First-principles data

When a (1 0 0) slab of BaNi2P2 (barium nickel phosphide) [I4/mmm] (5.9 Å thick layer) is calculated with vdW-DF-C09, the density of states within about 0.2 eV of the Fermi level is 0.625 states/eV per atom.
When a (1 1 0) slab of WP2 (tungsten diphosphide) [C2/m] (11.6 Å thick layer) is calculated with PBEsol, the density of states within about 0.2 eV of the Fermi level is 0.468 states/eV per atom.
We ran revPBE on hcp elemental iron [P6_3/mmc] (remark: doubtful) and found that its density of states within about 0.2 eV of the Fermi level is 1.242 states/eV per atom and its mean Fermi velocity is 3.627 10⁵ m/s.
When the (100) surface of BaAl4 [I4/mmm] (6.9 Å film) is calculated with PBE (remark: doubtful), the density of states within about 0.2 eV of the Fermi level is 0.662 states/eV per atom.
When a freestanding sheet of TaSe2 (tantalum(IV) selenide) [P6_3/mmc] (1L) is calculated with r2SCAN+rVV10, the density of states within about 0.2 eV of the Fermi level is 0.768 states/eV per atom.
When a (1 0 0) slab of rutile vanadium(IV) oxide [P4_2/mnm] (11.4 Å thick layer) is calculated with PBE+U (remark: doubtful), the density of states within about 0.2 eV of the Fermi level is 0.512 states/eV per atom.
When a (11-20) slab of TiNiSi4 (titanium nickel silicide) [R-3m] (5.5 Å thick layer) is calculated with PBE, the density of states within about 0.2 eV of the Fermi level is 0.590 states/eV per atom.
When α-titanous chloride is calculated with LDA, the density of states within about 0.2 eV of the Fermi level is 0.658 states/eV per atom, the spin polarisation near the Fermi level is 99.51 % and the largest spin moment on one atom is 1.014 μB.
When a (0 1 0) slab of intermetallic CuAl3 [C2/m] (4.2 Å thick layer) is calculated with r²SCAN (remark: doubtful), the density of states within about 0.2 eV of the Fermi level is 0.398 states/eV per atom.
We ran r²SCAN on a (11-20) slab of TaNbC2 (tantalum niobium carbide) [P-6m2] (4.5 Å thick layer) and found that its density of states within about 0.2 eV of the Fermi level is 0.542 states/eV per atom.
We ran PBE on a (1 0 0) slab of SrCu2Sb2 (strontium copper antimonide) [P4/nmm] (6.8 Å thick layer) and found that its density of states within about 0.2 eV of the Fermi level is 0.394 states/eV per atom.
When NaHg2 [P6/mmm] is calculated with PBE, the density of states within about 0.2 eV of the Fermi level is 0.341 states/eV per atom and the mean Fermi velocity is 9.471 10⁵ m/s.
When a (11-20) slab of HfZrN2 (hafnium zirconium nitride) [P-6m2] (6.2 Å thick layer) is calculated with LDA, the density of states within about 0.2 eV of the Fermi level is 0.598 states/eV per atom.
We ran PBEsol on GaBSb2 [R3m] (remark: doubtful) and found that its density of states within about 0.2 eV of the Fermi level is 0.066 states/eV per atom.
When intermetallic YGa2 [P6/mmm] is calculated with PBEsol, the density of states within about 0.2 eV of the Fermi level is 0.429 states/eV per atom and the mean Fermi velocity is 6.264 10⁵ m/s.
We ran optB86b-vdW on RhNiAs (rhodium nickel arsenide) [P4/nmm] and found that its density of states within about 0.2 eV of the Fermi level is 0.158 states/eV per atom.
We ran PBEsol on a thin (100)-oriented layer of WGeSi (approximately 8 Å thick, with Ta on the outermost Ge sites) and found that its density of states within about 0.2 eV of the Fermi level is 0.698 states/eV per atom.
We ran r2SCAN+SOC on a (1 1 0) slab of intermetallic TiW2 [C2/m] (7.8 Å thick layer) and found that its density of states within about 0.2 eV of the Fermi level is 1.026 states/eV per atom.
When HfTiC2 (hafnium titanium carbide) [P4/mmm] is calculated with LDA (VWN), the density of states within about 0.2 eV of the Fermi level is 0.154 states/eV per atom and the mean Fermi velocity is 5.107 10⁵ m/s.
We ran PBE+D3(BJ) on Pt2Se3Te [P3m1] and found that its density of states within about 0.2 eV of the Fermi level is 0.298 states/eV per atom.
We ran r2SCAN+D3(BJ) on TaSnS3Se [Pm] and found that its density of states within about 0.2 eV of the Fermi level is 0.390 states/eV per atom.
When a (11-20) slab of intermetallic IrPd [R-3m] (9.5 Å thick layer) is calculated with r²SCAN, the density of states within about 0.2 eV of the Fermi level is 1.495 states/eV per atom.
We ran LDA on a (11-20) slab of intermetallic CoAg [P-6m2] (6.6 Å thick layer) and found that its density of states within about 0.2 eV of the Fermi level is 1.098 states/eV per atom, its spin polarisation near the Fermi level is -74.50 % and its largest spin moment on one atom is 1.666 μB.
We ran PBE on a (1 1 0) slab of δ′-dititanium nitride (7.3 Å thick layer) and found that its density of states within about 0.2 eV of the Fermi level is 0.899 states/eV per atom.
We ran RPBE on a (1 0 1) slab of L10 NiFe [P4/mmm] (10.1 Å thick layer) and found that its density of states within about 0.2 eV of the Fermi level is 0.824 states/eV per atom, its spin polarisation near the Fermi level is -61.33 % and its largest spin moment on one atom is 2.790 μB.
When CaMnSi (P4/nmm) is measured, the ordered moment is 2.84 μB (powder, for Mn, neutron diffraction). When CaMnSi [P4/nmm] is calculated with PBE, the density of states within about 0.2 eV of the Fermi level is 0.716 states/eV per atom, the spin polarisation near the Fermi level is -17.46 % and the largest spin moment on one atom is 2.066 μB.
We ran PBE on a (1 0 0) slab of Co2HfSi2 (cobalt hafnium silicide) [I4/mmm] (7.5 Å thick layer) and found that its density of states within about 0.2 eV of the Fermi level is 0.999 states/eV per atom.
When LaRu2P2 [I4/mmm] is calculated with PBEsol, the density of states within about 0.2 eV of the Fermi level is 0.497 states/eV per atom.
When a (0 1 0) slab of IrPtSi2 (iridium platinum silicide) [P2_1/m] (7.1 Å thick layer) is calculated with PBEsol, the density of states within about 0.2 eV of the Fermi level is 0.443 states/eV per atom.
When the (10-11) surface of LaGa2 [P6/mmm] (5.7 Å film) is calculated with LDA+SOC (remark: doubtful), the density of states within about 0.2 eV of the Fermi level is 0.324 states/eV per atom.
We ran PBE on a (0 1 0) slab of Ta2VC3 (tantalum vanadium carbide) [Immm] (10.9 Å thick layer) and found that its density of states within about 0.2 eV of the Fermi level is 0.439 states/eV per atom.
When a (11-20) slab of Be2YNbSi2 (beryllium yttrium niobium silicide) [P-3m1] (5.6 Å thick layer) is calculated with PBE, the density of states within about 0.2 eV of the Fermi level is 0.578 states/eV per atom.